Q: What does r2SCAN+rVV10 give for IrZn2Sb [P2_1/c, monoclinic]?
A: The volume is 17.9 A^3/atom.

Q: What does r2SCAN+rVV10 give for SnIrTeSe6 [R-3]?
A: The volume is 24.7 A^3/atom.

In the lab, Cu3V2O8 (P-1) shows a volume of 11.98 Å³/atom (diffraction).
Task: estimate the r2SCAN+U result for Cu3V2O8 (copper(II) orthovanadate) [R-3m, rhombohedral].
Answer: volume 10.9 A^3/atom

Task: estimate the DFT (r2SCAN) result for Cu2RuWO6 [P1, triclinic].
Answer: volume 10.9 A^3/atom

Experimentally, Mn3Si (Fm-3m) has a volume of 11.71 Å³/atom (diffraction).
Task: estimate the DFT (r2SCAN) result for Mn3Si [I4mm].
Answer: volume 12.6 A^3/atom

Task: estimate the DFT (r2SCAN) result for Ba2NiAlN3 [Pca2_1, orthorhombic].
Answer: volume 17.8 A^3/atom

Task: estimate the DFT (r2SCAN) result for Nb2PdSn2 [C2/m].
Answer: volume 19.8 A^3/atom

Task: estimate the DFT (r2SCAN) result for Au2HfO5 [P21/c].
Answer: volume 12.9 A^3/atom